Simulation summary

Q: What does DFT-PBE give for calcium nickel zinc silicide (Ca₃Ni₂Zn₂Si₄) (#164)?
A: The lattice parameter along the a axis is 4.024 Å and the unit-cell parameter c is 15.46 Å.

Q: What does DFT-PBE give for cristobalite-type BPO₄ (-2% biaxial strain in the (001) plane)?
A: The static k value is 5.

Task: estimate the EAM (force field) result for intermetallic W₂MoCo (#225) (+1.6% uniaxial strain along [111], other dimensions held).
Answer: strain energy 5.034 meV atom⁻¹ and longitudinal stress in uniaxial tension (+) or compression (−) 6.595 GPa

Task: estimate the DFT-PBE result for ordered Hg₀.₅Zn₀.₅Te (#156) (+1.5% uniaxial strain along [0001]).
Answer: calculated band gap 0.0 eV

Task: estimate the rev-vdW-DF2 result for rock-salt KH.
Answer: volume per atom 22 Å³/atom
Experimentally, it has a volume of 23.15 Å³/atom (diffraction).

Q: What does GFN1-xTB (tight binding) give for intermetallic LiAg₇ (#225)?
A: The volume per atom is 18 Å³/atom.

Task: estimate the PBE+D3(BJ) result for tin platinum sulfide (SnPt₂S₆) (#164).
Answer: calculated band gap 0.3 eV

Q: What does DFT-r2SCAN give for Tl2CrO3 (Cmcm)?
A: The net magnetization is 0.3 μB per atom.

Task: estimate the optB88-vdW result for Cd2SSe (R-3m).
Answer: volume per atom 22 Å³/atom

Task: estimate the DFT-PBEsol result for lanthanum lutetium oxide (LaLuO₃) (#156).
Answer: calculated band gap 4.0 eV
Experiment gives LaLuO3 (perovskite, Pnma) an optical gap of 5.6 eV.

Q: What does MACE-MPA-0 (machine-learned potential) give for lithium scandium yttrium sulfide (Li₂ScYS₄) (#12)?
A: The compression modulus is 47 GPa.

Q: What does DFT-PBEsol give for Al₄NPAs₂ (#8)?
A: The shear modulus (VRH average) is 41.20 GPa, the Young's modulus E in the Hill approximation is 106.6 GPa, the VRH Poisson's ratio is 0.294, the calculated Vickers hardness (empirical relation) is 6.222 GPa and the polycrystalline longitudinal elastic wave velocity vl is 6.444 km s⁻¹.

Q: What does DFT (LDA) give for rock-salt ScP (Fm-3m) (remark: without LO-TO splitting)?
A: The highest phonon wavenumber at q = 0 (without LO–TO splitting) is 333 1/cm.

Q: What does DFT-PBE give for CrTiCN (#8)?
A: The lattice parameter along the a axis is 5.129 Å, the cell length b is 3.022 Å, the unit-cell parameter c is 5.108 Å, the calculated density is 5.618 g/cc, the ⟨dNN⟩ is 2.079 Å and the β angle of the conventional unit cell is 109.9 deg.

Task: estimate the DFT-r2SCAN result for cubic AlSb.
Answer: volume per atom 30 Å³/atom
When AlSb (F-43m) is measured, the volume is 28.86 Å³/atom (diffraction).

Q: What does DFT-PBEsol give for a 2D form of manganese bismuth telluride (MnBi₂Te₄)?
A: The E_vac − E_CBM is 4.2 eV.

Task: estimate the DFT-r2SCAN result for Pb2HfZrO6 (P4/mmm).
Answer: volume per atom 14 Å³/atom

Q: What does WC+SOC give for NaCl-type AgCl (+2.4% biaxial strain in the (111) plane, other dimensions held)?
A: The CBM effective mass is 0.26 m_0.
In experiments on unstrained AgCl (Fm-3m), the electron mass is 0.431 m_e (polaron mass, cyclotron resonance).

Task: estimate the PBE+D3(BJ) result for strontium bismuth copper sulfide (SrBiCuS₃) (#63) (remark: doubtful).
Answer: hole eff. mass (directional harmonic avg.) 3.272 m_0

Q: What does MACE-MPA-0 (machine-learned potential) give for Co₂Ni₂SiGe₃ (#6)?
A: The volume per atom is 13 Å³/atom.

Task: estimate the DFT-PBEsol result for hafnium zirconium titanium oxide (HfZr₂TiO₈) (#38) (remark: doubtful).
Answer: hole eff. mass (directional harmonic avg.) 1.623 m_0

Q: What does GFN1-xTB (tight binding) give for ordered Ge₀.₇₅Si₀.₂₅ (#156)?
A: The lowest zone-center optical phonon frequency (negative if imaginary) is 55.34 1/cm.

Task: estimate the DFT-PBEsol result for tantalum niobium sulfide (Ta₂Nb₄S₁₅) (#8).
Answer: volume per atom 22 Å³/atom

Task: estimate the DFT (LDA) result for TiGeSiO₆ (#3) (remark: doubtful: it includes the strain energy of another functional's geometry).
Answer: formation energy -2.7 eV/atom